Simulation summary

1. NaMgSb [P4/nmm]: r2SCAN+rVV10 V/N 27.1 Å3/atom [experiment: volume 27.57 Å³/atom (diffraction)]
2. Cu<sub>3</sub>FeS<sub>4</sub> [P3m1]: DFT (r2SCAN) V/N 17.1 Å3/atom
3. LaIr<sub>2</sub>In<sub>2</sub> [P4/nmm]: DFT (r2SCAN) V/N 22.2 Å3/atom
4. Tb<sub>2</sub>GaTe [Cmcm]: DFT (r2SCAN) V/N 26.6 Å3/atom
5. MnFe<sub>5</sub>Ga<sub>4</sub> [Pmmm]: DFT (r2SCAN) V/N 12.9 Å3/atom
6. Hf<sub>9</sub>W<sub>4</sub>Fe [P6<sub>3</sub>/mmc]: DFT (r2SCAN) V/N 19.7 Å3/atom
7. SrCa2Ag [Cmcm]: DFT (r2SCAN) V/N 37.0 Å3/atom
8. Ta<sub>3</sub>Sn [Fm-3m]: DFT (r2SCAN) V/N 18.6 Å3/atom [experiment: Ta3Sn (Pm-3n): volume 18.36 Å³/atom (diffraction)]